Calculated properties

Crystal, Symmetry, Case, measured, Functional, Calculated E_gap [eV]
CoIr3, "Pm-3m, cubic", "(001) biaxial strain, ε = -1.2%", -, SCAN+rVV10, 0.00
Ca3SiO, "Pnma, orthorhombic", "biaxially strained by +1% in the (010) plane, cell otherwise fixed", "unstrained Ca3SiO (Pnma): band gap = 0.87 eV (powder, diffuse reflectance)", DFT-HSE06, 0.64